In substituting for Hg in HgZn2S3 in P63mc (1 in 6) was studied in PBE+D3(BJ) (remark: doubtful: it includes the strain energy of another functional's geometry), where its substitutional energy equals -0.18 eV.
WTiO4 in Cmmm was studied in DFT-PBEsol, where its length of lattice vector a equals 6.622 Å, its b-axis length equals 6.851 Å, its length of lattice vector c equals 2.834 Å, its crystallographic density D_x equals 7.637 g/cc, its average nearest-neighbor distance ⟨d_NN⟩ equals 1.968 Å and its closest atom–atom distance equals 1.952 Å.
CuPdSn8 in C222 was studied in WC, where its computed electronic band gap equals 0.00 eV.
An ultrathin sheet of NbMoS4 in Cm (3-layer) was studied in DFT (r2SCAN), where its work function Φ equals 6.23 eV.
Within HSE06@PBE, a (001) surface slab of Na3PS4 (around 14 Å in thickness, indices relative to the ordered structure's axes, outermost S exchanged for Se) is found to have an ionisation energy of 6.44 eV.
Bismuth replacing germanium (Bi_{Ge}) (site 2 of 2) in ordered Hf0.5Zr0.5GeO4 in I-4 (1 of 4 replaced) was studied in hybrid DFT (HSE06), where its computed largest energy gap near the Fermi level equals 2.570 eV, its computed gap between the highest occupied and lowest unoccupied levels equals 0.939 eV, its total magnetic moment per cell equals 0.995 Bohr magnetons and its highest spin moment of any atom equals 0.158 Bohr magnetons.
Within DFT (r2SCAN), Pd6Bi3SbSe4 in Cm (remark: doubtful: it includes the strain energy of another functional's geometry) is found to have an E_form of -0.38 eV atom⁻¹.
TaWMoAs2P in Cm was studied in DFT (LDA), where its computed electronic band gap equals 0.00 eV.
In experiments on Si3N4 (amorphous), the electron affinity is 2 eV. the (0001) β-Si3N4 surface (7.3-Å-thick slab) was studied in WC, where its E_vac − E_CBM equals 3.95 eV.
A neutral S vacancy (site 3 of 3) in a sheet of Sn3SiS8 (24-atom cell, from the pure elements) was studied in PET-OMat-S (machine-learned potential), where its formation enthalpy equals 1.50 eV.
LaWB4 in Cmmm was studied in DFT (r2SCAN), where its E_form equals -0.49 eV atom⁻¹.
Silicon replacing nitrogen (Si_{N}) (site 2 of 6) in ordered Ga0.875Al0.125N in Cm (1 of 24 replaced) was studied in HSEsol, where its computed largest energy gap near the Fermi level equals 1.170 eV, its computed gap between the highest occupied and lowest unoccupied levels equals 0.856 eV, its total magnetic moment per cell equals 1 Bohr magnetons and its highest spin moment of any atom equals 0.175 Bohr magnetons.
Cr5Te3S5 in Cm was studied in DFT-PBEsol, where its average volume per atom equals 18.7 Å³/atom.
In experiments on PbTiO3 (P4mm), the electronic permittivity is 7 (300 K) and the refractive index is 2.668 (ceramic, at 633 nm, 300 K, ellipsometry). tetragonal PbTiO3 in P4mm was studied in DFT-PBEsol, where its mean electronic dielectric constant ε_∞ equals 7.191 and its directionally averaged long-wavelength refractive index equals 2.682.
Within DFT (LDA), the (010) ordered Cd0.75Zn0.25S0.5Se0.5 surface in Cm (10.3-Å-thick slab) (remark: doubtful: it includes the strain energy of another functional's geometry) is found to have a surface energy of 0.50 J/m^2.
ordered Ta0.5Nb0.5C in P-6m2 was studied in r²SCAN+SOC, where its DOS within ~0.4 eV of E_F equals 0.679 states/eV per atom.
the (100) ordered Al0.5Ga0.5As surface in P-4m2 (18.3-Å-thick slab) was studied in DFT-PBE, where its E_vac − E_CBM equals 4.15 eV.
A neutral Ge vacancy (next to 1 Ge and 3 Si) in Ge5Si3 in Pmm2 (32-atom cell, Si-rich) was studied in PET-MAD-S 1.6 (machine-learned potential), where its formation enthalpy equals 3.53 eV.
Within DFT-PBEsol, a neutral B interstitial in MnB2 in P6/mmm (24-atom cell) is found to have a DOS within ~0.4 eV of E_F of 0.370 states/eV per atom, a spin polarisation near the Fermi level of 4.30 %, a total magnetic moment per cell of 0.990 Bohr magnetons and a highest spin moment of any atom of 1.902 Bohr magnetons.
AgSe3 in Im-3m was studied in PET-OMAD-S (machine-learned potential), where its G_VRH equals 19.33 GPa, its Young's modulus (Voigt–Reuss–Hill average) equals 53.19 GPa, its elastic constant C11 equals 133.4 GPa, its elastic constant C12 equals 40.12 GPa, its elastic constant C44 equals 9.70 GPa and its highest Γ-point phonon frequency of the simulation cell equals 150.4 cm-1.
An ultrathin sheet of CdI2-type HfS2 (3-layer) was studied in MS2, where its E_vac − E_CBM equals 5.26 eV.
Arsenic replacing tellurium (As_{Te}) (site 1 of 2) in Pt3Se4Te2 in P3m1 (1 of 8 replaced) was studied in PBE+D3(BJ), where its DOS within ~0.4 eV of E_F equals 0.294 states/eV per atom.
Within DFT-PBE, vanadium replacing zirconium (8-fold site) in Zr3GeO8 in I-42m (1 of 6 replaced) (remark: doubtful: it includes the strain energy of another functional's geometry) is found to have a substitutional energy of 4.87 eV.
The (010) surface of WMoGeSi3 in Amm2 (4.6 Å film) was studied in RPBE (remark: doubtful: it includes the strain energy of another functional's geometry), where its surface energy equals 1.86 J/m^2.